Simulation summary

compound; symmetry; system; observed; theory; atomic volume [Å3/atom]
O3SiSr; Pm-3m; (001) in-plane biaxial strain of -1%; unstrained O3SiSr (C2/c): volume 14.92 Å³/atom (293 K, diffraction); rSCAN; 10
C2Ge3Si3; Pmm2; ε_[001] = -1.2%, uniaxial; -; GFN1-xTB (tight binding); 17
Nb2CSb MAX phase; P63/mmc; -; -; PET-OMat-S (machine-learned potential); 16
Al5As4Sb; I-4; -; -; GFN1-xTB (tight binding); 22